DFT results

Q: What does DFT-PBE give for RbInZr$_{2}$O$_{6}$ (I-42m) (at p = 6 GPa)?
A: The lattice constant a is 5.654 Å, the lattice constant c is 8.277 Å, the density is 6.010 g/cm³, the mean distance to the nearest neighbour is 2.178 Å, the shortest distance from Rb to its first shell of neighbours is 2.819 Å and the longest distance from Rb to its first shell of neighbours is 3.102 Å.

Experimentally, SiC (P63mc) has a = 3.073, c = 10.115 Å (4H) and a density of 3.2 g/cm³ (4H).
Q: What does DFT-PBE give for 4H-SiC?
A: The lattice constant a is 3.094 Å, the lattice constant c is 10.13 Å, the density is 3.172 g/cm³, the mean distance to the nearest neighbour is 1.894 Å, the shortest distance from Si to its first shell of neighbours is 1.893 Å and the longest distance from Si to its first shell of neighbours is 1.905 Å.

Q: What does DFT-PBEsol give for ordered Hf$_{0.4}$Zr$_{0.6}$N (C2/m)?
A: The lattice constant a is 10.62 Å, the lattice constant b is 3.202 Å, the lattice constant c is 7.851 Å, the density is 10.02 g/cm³, the mean distance to the nearest neighbour is 2.238 Å and the β of the conventional cell is 119.5 °.

Experimentally, TiCu (P4/nmm) has a = 3.12, c = 5.9 Å (γ, B11). Experimentally, TiCu (amorphous) has a density of 6.25 g/cm³.
Q: What does DFT-PBEsol give for B11 TiCu?
A: The lattice constant a is 3.079 Å, the lattice constant c is 5.835 Å, the density is 6.687 g/cm³ and the mean distance to the nearest neighbour is 2.567 Å.

Task: estimate the DFT-PBEsol result for VSnS$_{4}$ (Cmmm).
Answer: lattice constant a 8.042 Å, lattice constant b 8.058 Å, lattice constant c 3.733 Å, density 4.089 g/cm³, mean distance to the nearest neighbour 2.373 Å and shortest distance from Sn to its first shell of neighbours 2.519 Å

Q: What does DFT (r2SCAN) give for Ba2HfPbO6 (P4/mmm) (-2.4% uniaxial strain along [001])?
A: The lattice constant a is 4.255 Å, the lattice constant c is 8.242 Å, the density is 8.416 g/cm³, the mean distance to the nearest neighbour is 2.258 Å, the shortest distance from O to its first shell of neighbours is 2.016 Å and the mean transverse strain is 0.550 %.

Q: What does DFT (LDA) give for Zn$_{3}$S$_{2}$Se (Cc) (uniaxial [100] strain of -0.8%)?
A: The lattice constant a is 6.528 Å, the lattice constant b is 11.44 Å, the lattice constant c is 6.571 Å, the density is 4.857 g/cm³, the mean distance to the nearest neighbour is 2.303 Å and the shortest distance from Zn to its first shell of neighbours is 2.281 Å.

Q: What does DFT (r2SCAN) give for TiTaNbC3 (I4mm)?
A: The lattice constant a is 3.137 Å, the lattice constant c is 13.29 Å, the density is 9.090 g/cm³, the mean distance to the nearest neighbour is 2.176 Å, the shortest distance from Ti to its first shell of neighbours is 2.186 Å and the longest distance from Ti to its first shell of neighbours is 2.218 Å.

Q: What does DFT (LDA) give for GaAlAs2 (P3m1) (at 20 GPa)?
A: The lattice constant a is 3.730 Å, the lattice constant c is 6.183 Å, the density is 5.496 g/cm³, the mean distance to the nearest neighbour is 2.294 Å and the mean distance from the As site to its 4 nearest neighbours is 2.296 Å.

Task: estimate the PBE+U result for MnNi7O8 (Fm-3m).
Answer: lattice constant a 8.495 Å

Task: estimate the DFT-PBEsol result for TiNbN$_{2}$ (P4/mmm).
Answer: lattice constant a 3.047 Å, lattice constant c 4.293 Å, density 7.035 g/cm³, mean distance to the nearest neighbour 2.146 Å, shortest distance from Ti to its first shell of neighbours 2.146 Å and longest distance from Ti to its first shell of neighbours 2.154 Å

Experimentally, Cu2CdGeSe4 (I-42m) has a = 5.75 Å and a density of 5.707 g/cm³ (stannite, 300 K, X-ray).
Q: What does DFT (r2SCAN) give for stannite Cu$_{2}$CdGeSe$_{4}$ (I-42m)?
A: The lattice constant a is 5.777 Å, the lattice constant c is 11.09 Å, the density is 5.638 g/cm³, the mean distance to the nearest neighbour is 2.440 Å, the shortest distance from Ge to its first shell of neighbours is 2.407 Å and the longest distance from Ge to its first shell of neighbours is 2.407 Å.